Computed values

According to PET-MAD-S 1.6 (machine-learned potential), TaNi5 (space group F-43m) (+1.2% uniaxial strain along [111]) has an elastic strain energy of 1.619 meV/atom and a uniaxial normal stress (compression negative) of 3.720 GPa.

At the rVV10 level, monoclinic SrThBr6 (strontium thorium bromide) (space group C2/m) (remark: without LO-TO splitting) shows an ω_max(Γ) of 184 cm⁻¹.

According to r2SCAN0, monoclinic MgSbS2Br (space group C2/m) has a calculated E_gap of 3.40 eV.

According to PBEsol, ScTa5 (space group P-62m) has a softest optical mode frequency at q = 0 (negative if unstable) of -51.17 cm⁻¹.

According to optB88-vdW, Al4Pb (space group I4/m) has a DOS near E_F (about ±0.2 eV) of 0.476 states/eV per atom.

According to PBEsol, rhombohedral BaB2HfO6 (space group R-3c) has a softest optical mode frequency at q = 0 (negative if unstable) of 46.82 cm⁻¹, an average high-frequency dielectric constant of 3.448, a long-wavelength index of refraction (isotropic average) of 1.857 and an optical anisotropy Δn (n_e − n_o) of -0.145.

According to revTPSS, ScZrRuIr (space group F-43m) has an E_form of -0.81 eV per atom.

According to HSE06, rhombohedral Pd3Si2 (palladium silicide) (space group R-3m) has a V/N of 14.3 Å³/atom.

At the r²SCAN level, RuCuP (space group F-43m) shows a DOS near E_F (about ±0.2 eV) of 0.475 states/eV per atom, a ⟨v_F⟩ of 6.381 10⁵ m/s, a ħω_p (directional average) of 6.672 eV and a direction-averaged resistivity scaling figure of merit (ρ_0λ) of 8.127 10⁻¹⁶ Ω m².

According to HSEsol, tetragonal intermetallic Ni2CuIn (space group P4/mmm) has a calculated E_gap of 0.00 eV.

At the HSE06 level, trigonal intermetallic AuIn2SnBi (space group P3m1) shows a V/N of 27.3 Å³/atom.

At the PBEsol level, monoclinic Au6Sb3Te2Se (space group Cm) shows an E_form of -0.04 eV per atom.

According to PBEsol, orthorhombic tridymite (SiO2) (space group C2221) (-0.5% biaxial strain in the (001) plane) (remark: without LO-TO splitting) has an ω_max(Γ) of 1234 cm⁻¹. Experiment gives unstrained SiO2 (rutile (stishovite), P42/mnm) a highest zone-centre phonon of 967 cm⁻¹ (Raman scattering).

According to BEEF-vdW, tetragonal Na2AgAsTe4 (space group I-4) has a reciprocal of the direction-averaged inverse hole effective mass of 0.648 mₑ.

At the r²SCAN level, rosiaite-type manganese(II) antimonate shows a net spin moment of 0.56 μ_B/atom. When it is measured, the saturation moment per atom is 0.5444 μB (powder, in a saturating field, 2.4 K, pulsed-field magnetisation up to 25 T).

At the LDA level, bcc elemental tantalum shows a DOS near E_F (about ±0.2 eV) of 1.298 states/eV per atom, a ⟨v_F⟩ of 6.272 10⁵ m/s, a ħω_p (directional average) of 9.004 eV and a direction-averaged resistivity scaling figure of merit (ρ_0λ) of 4.171 10⁻¹⁶ Ω m². Experimentally, it has a plasma energy of 7.2 eV (295 K, Drude fit).

At the r2SCAN+rVV10 level, trigonal MgZn2F6 (magnesium zinc fluoride) (space group P-31m) shows a V/N of 11.0 Å³/atom.

At the HSE06 level, rhombohedral Al7As5Sb2 (space group R3m) shows a calculated E_gap of 1.19 eV.

At the r²SCAN level, trigonal Mg2SrO3 (magnesium strontium oxide) (space group P-3m1) (remark: without LO-TO splitting) shows an ω_max(Γ) of 601 cm⁻¹.

According to r²SCAN, hexagonal ordered Zr2CTe0.5Se0.5 (space group P-6m2) has an E_form of -1.25 eV per atom.

At the optB88-vdW level, orthorhombic ordered ScZn2Al0.5Ga1.5 (space group C222) (remark: doubtful: it includes the strain energy of another functional's geometry) shows an E_form of -0.27 eV per atom.

At the HSE06 level, orthorhombic ordered In0.8Al0.2As0.4Sb0.6 (space group Imm2) shows a calculated E_gap of 0.42 eV.

According to PBEsol, orthorhombic palladium diantimonide (space group Pnnm) has a longitudinal wave velocity of the polycrystalline aggregate of 4.092 km/s, a shear sound speed (polycrystalline) of 1.929 km/s and an elastic-constant Debye temperature T_D of 226.1 K.

According to LDA, beta-dialuminium titanium pentaoxide has a calculated E_gap of 2.94 eV.